First-principles data

cubic PbHfO$_3$ (#221), pressure: 5 GPa by HSEsol => computed band gap E$_g$ 3.45 eV; vs experimental value: PbHfO3 (perovskite, Pbam) at ambient pressure: band gap = 3.4 eV (optical measurement)
ordered Sc$_{0.625}$Al$_{0.375}$N (#12) by HSEsol => computed band gap E$_g$ 1.51 eV
HfZr$_2$S$_6$, 2D sheet by PBE => computed band gap E$_g$ 1.00 eV
ordered Ge$_{0.75}$Sn$_{0.25}$ (#164) by B3LYP (remark: doubtful: the step to a band edge, which was taken from another method's bands, may not hold here) => computed band gap E$_g$ 0.35 eV
GeSi2N4 (Pm), -1.6% uniaxial strain along [001] by HSE06@PBE => computed band gap E$_g$ 5.24 eV
MoSSe (#8), pressure: 0.5 GPa by LDA => computed band gap E$_g$ 0.61 eV; vs experimental value: MoSSe (P3m1): band gap = 1.96 eV (film, 1 layer, 13 K, scanning tunnelling spectroscopy)
dwornikite (H$_2$NiSO$_5$), uniaxially strained by +2% along [001] by HSE06 => computed band gap E$_g$ 5.22 eV
MnCoPt$_3$Ni$_3$ (#115), (001) in-plane biaxial strain of -2.25% by LDA => computed band gap E$_g$ 0.00 eV
ordered In$_{0.75}$Ga$_{0.25}$P (#115), (001) in-plane biaxial strain of +1.6% by r2SCAN+D3(BJ) => computed band gap E$_g$ 0.89 eV; vs experimental value: In0.75Ga0.25P (P63mc): band gap = 1.6 eV (nanostructure, 10 K, photoluminescence assigned to band-to-band emission)
ordered Cd$_{0.25}$Zn$_{0.75}$S (#6), -2.4% (100) biaxial strain, out-of-plane dimension fixed by PBE0 => computed band gap E$_g$ 3.56 eV; vs experimental value: Cd0.25Zn0.75S (alloy, P63mc): band gap = 3.2 eV (film, optical absorption)
NaCl-type NaBr, (111) in-plane biaxial strain of -1.5% by GW (G0W0@PBE) => computed band gap E$_g$ 6.49 eV; vs experimental value: unstrained NaBr (Fm-3m): optical gap = 6.7 eV (lowest absorption peak)
Sr2SnRuO6 (I4/m) by HSE06 => computed band gap E$_g$ 1.77 eV